First-principles data

CuAuO (space group I4/mmm) by hybrid DFT (HSE06) → net magnetic moment μ 0.0 μ_B/atom
GaLiN4Si2 (space group P2_1) by hybrid DFT (HSE06) → ΔE_f -1.0 eV per atom
Co17VO24 (space group P-3m1) by r2SCAN+U → rigidity modulus 84 GPa, Young's modulus of elasticity 223 GPa
Bi3Na7O10 (space group C2/m) by r2SCAN+D3 → ΔE_f -1.5 eV per atom
AlBO3 (space group Pbca) by DFT (r2SCAN) → volume per atom 8 A^3/atom; vs experimental value: AlBO3 (R-3c): volume 7.91 Å³/atom (diffraction)
CsI3Sc (space group P6_3/mmc) by hybrid DFT (HSE06) → calculated E_gap 1.2 eV
Br6NiPb (space group P4_2/m) by hybrid DFT (HSE06) → calculated smallest direct gap 1.16 eV
Cl2CsFMn (space group R3m) by r2SCAN+rVV10 → largest local moment 4.36 Bohr magnetons, magnetisation μ_0M 0.00 T, E(lowest non-FM order) − E(FM) -51 meV per magnetic atom
B2H6 (space group Cmce) by hybrid DFT (HSE06) → calculated smallest direct gap 6.12 eV
Ni2PbY6 (space group Immm) by DFT (r2SCAN) → mass per unit volume 6.05 g/cc, energy relative to competing phases 37 meV per atom, atomization energy per atom 4.46 eV per atom, DOS at E_F 0.72 per eV per atom
PbRbS2Tl (space group P2_1/m) by r2SCAN+rVV10 → bulk modulus B 26 GPa
O4TiV (space group P2_12_12_1) by hybrid DFT (HSE06) → largest local moment 0.81 Bohr magnetons, magnetisation μ_0M 0.22 T, E(lowest non-FM order) − E(FM) 3 meV per magnetic atom
AcCuCl4 (space group I41/a) by r2SCAN+rVV10 → net magnetic moment μ 0.0 μ_B/atom
CrTi2O5 (space group Cmcm) by r2SCAN+U → ΔE_f -2.9 eV per atom
CaMg (space group Pm-3m) by PBEsol with the coupling to phonons → Sommerfeld constant γ 5.02 mJ/(mol K²)
alpha-N5P3 (space group C2/c) by DFT (PBE) → mass per unit volume 2.68 g/cc, energy relative to competing phases -138 meV per atom, atomization energy per atom 4.86 eV per atom; vs experimental value: N5P3 (γ, Imm2): density 3.65 g/cm³